| formula | symmetry | case | functional | remark | result | experimental value |
|---|---|---|---|---|---|---|
| tetragonal zinc silicate | No. 121 | (101) surface plane, 4.0 Å thick | BEEF-vdW | - | calculated smallest direct gap 2.715 eV | bulk Zn2SiO4 (willemite, R-3): band gap 5.4 eV |
| orthorhombic Cl3RbSr | No. 62 | - | HSE06 | - | calculated smallest direct gap 6.632 eV | - |
| monoclinic Cs2I5Li3 | No. 12 | (010) surface plane, 9.3 Å thick | HSE06 | - | calculated smallest direct gap 4.732 eV | - |
| trigonal BiCaMg2P | No. 156 | (11-20) surface plane, 4.5 Å thick | r²SCAN | - | calculated smallest direct gap 1.625 eV | - |
| cubic Al2OZr3 | No. 213 | (001) surface plane, 5.5 Å thick | LDA | doubtful: the gap is so narrow that the bands may be crossed or inverted | calculated smallest direct gap 0.081 eV | - |
| Mg3S2Se | Immm | (010) surface, 5.3 Å film | r²SCAN | - | calculated smallest direct gap 3.242 eV | - |
| cubic zirconium disulfide | No. 227 | - | HSE06 | - | calculated smallest direct gap 1.243 eV | - |
| tetragonal Cl4Cs2I2Te | No. 139 | (101) surface plane, 12.5 Å thick | HSE06 | - | calculated smallest direct gap 2.764 eV | - |
| orthorhombic As2Te2TiZr | No. 44 | (100) surface plane, 3.6 Å thick | LDA | doubtful: the gap is so narrow that the bands may be crossed or inverted | calculated smallest direct gap 0.126 eV | - |
| orthorhombic thallium(III) fluoride | No. 62 | - | PBEsol | - | calculated smallest direct gap 1.450 eV | - |
| delta-NOTa | - | (100) surface plane, 7.8 Å thick | r2SCAN+rVV10 | - | calculated smallest direct gap 2.380 eV | bulk NOTa (C2/m): smallest direct gap 2.59 eV (powder, optical) |
| trigonal BaIO6Rh | No. 149 | (11-20) surface plane, 5.2 Å thick | PBEsol | - | calculated smallest direct gap 0.765 eV | - |
| rhombohedral Hf3S3Se2Te | No. 146 | - | LDA | - | calculated smallest direct gap 1.162 eV | - |
| Ba4SSe3 | R-3m | (11-20) surface, 9.2 Å film | SOGGA | - | calculated smallest direct gap 2.009 eV | - |
| ScTe4 | - | (100)-cut slab, thickness: approx. 13 Å | r²SCAN | - | calculated smallest direct gap 0.610 eV | - |
| HgAsP | R3m | (11-20) surface, 7.0 Å film | HISS+SOC | - | calculated smallest direct gap 0.655 eV | - |
| tetragonal Br2Cl4Rb2Ti | No. 139 | (100) surface plane, 3.6 Å thick | GW (G₀W₀@r2SCAN) | - | calculated smallest direct gap 6.033 eV | - |
| tetragonal O2RbSc | No. 122 | (110) surface plane, 8.4 Å thick | HISS | - | calculated smallest direct gap 4.524 eV | - |
| monoclinic rubidium tin trichloride | No. 11 | (100) surface plane, 22.0 Å thick | PBEsol+D3 | - | calculated smallest direct gap 3.254 eV | - |
| tetragonal Al3As2P | No. 119 | (100) surface plane, 4.0 Å thick | HSE06 | - | calculated smallest direct gap 2.912 eV | - |
| Cs2TeCl4Br2 | I4/mmm | - | HSE06 | - | calculated smallest direct gap 3.372 eV; hole mass (harmonic mean over directions) 1.577 m_e | - |
| CdHgTe2 | P21/c | - | HSE12 | - | calculated smallest direct gap 1.450 eV | - |
| RbNa5As2 | Immm | (010) surface, 13.4 Å film | sX-LDA | - | calculated smallest direct gap 0.259 eV | - |
| trigonal Cl6InRbSn | No. 149 | (11-20) surface plane, 10.6 Å thick | HSE06 | - | calculated smallest direct gap 4.171 eV | - |
| monoclinic GeO4Ti | No. 14 | (001) surface plane, 4.9 Å thick | HSE06 | - | calculated smallest direct gap 4.159 eV | - |
| TaMoReSe6 | Cm | sheet, 1 layer | r2SCAN+D3(BJ) | - | calculated smallest direct gap 1.141 eV | - |
| rhombohedral CaMgP2Se6 | No. 146 | - | HSE06+D3 | - | calculated smallest direct gap 3.166 eV | - |
| tetragonal Mg2P4SiSn | No. 82 | - | HSE06 | - | calculated smallest direct gap 2.329 eV; hole mass (harmonic mean over directions) 0.426 m_e | - |
| monoclinic F2I2O6Sn | No. 4 | - | HISS | - | calculated smallest direct gap 5.874 eV | band gap 4.08 eV |
| rhombohedral CsLaSTe | No. 160 | (11-20) surface plane, 8.9 Å thick | HISS | - | calculated smallest direct gap 2.969 eV | - |
| tetragonal LiSe2Tl | No. 122 | - | vdW-DF3-opt1 | - | calculated smallest direct gap 0.867 eV | - |
| hexagonal Br2HLa | No. 194 | - | rev-vdW-DF2 | - | calculated smallest direct gap 3.661 eV | - |